Simulation summary

r2SCAN+D3(BJ) predicts that C2H8FN4O4P (Cc) (at a pressure of 1.5 GPa) has a longest distance from H to its first shell of neighbours of 1.032 Å and a change in volume of -6.824 %.
DFT (PBEsol) predicts that Nb2V3Mo2 (R-3m) has an elastic constant C33 of 285.4 GPa, an elastic constant C44 of 62.64 GPa, a Poisson's ratio (Hill average) of 0.388, a longitudinal speed of sound in a polycrystal of 5.784 km/s, a transverse speed of sound in a polycrystal of 2.479 km/s and an elastic Debye temperature of 338.9 K.
vdW-DF2 predicts that Pd3O8 (R-3) has a density of states within about 0.4 eV of the Fermi level of 0.514 states/eV per atom.
TPSSh gives Li2ZnGeS4 (Aem2) a calculated band gap of 3.64 eV. In the lab, Li2ZnGeS4 (α, orthorhombic) shows a band gap of 4.07 eV.
SevenNet-0 (machine-learned potential) predicts that Au4Sn2BiSb (I-4m2) (remark: without LO-TO splitting) has a top optical phonon of 112 cm-1.
DFT (r2SCAN) predicts that Fe10InSn (C2/m) has an energy of formation of 0.07 eV/atom.
r2SCAN+D4 gives ordered Mg0.25Cd0.75S0.5Se0.5 (R3m) a calculated band gap of 0.56 eV.
DFT (r2SCAN) gives CuMnO2 (P-1) (-2% uniaxial strain along [100]) a largest spin moment on one atom of 3.683 μB, an energy relative to the unstrained cell of 3.494 meV/atom and a uniaxial stress, positive in tension of -4.619 GPa. Experiment gives unstrained CuMnO2 (triclinic low-temperature crednerite (C-1 setting), P-1) an ordered moment of 3.03 μB (for Mn, 4 K, neutron powder diffraction).
DFT (r2SCAN) predicts that FeSn (C2/m) (no spin) has a density of states within about 0.4 eV of the Fermi level of 1.353 states/eV per atom.
r2SCAN+D4 predicts that C12H18Cd2Cl4N6S2 (P-1) has a calculated band gap of 3.43 eV.
DFT (PBEsol) predicts that 1T-PdS2 (P-3m1) has a calculated band gap of 0.00 eV. In the lab, PdS2 (Pbca) shows a band gap of 0.7 eV.
DFT (r2SCAN) gives Hf2TiNi4Ge4 (Immm) (+1.6% uniaxial strain along [010], other dimensions held) a mean distance to the nearest neighbour of 2.466 Å, a shortest distance from Ge to its first shell of neighbours of 2.357 Å and a longest distance from Ge to its first shell of neighbours of 2.842 Å.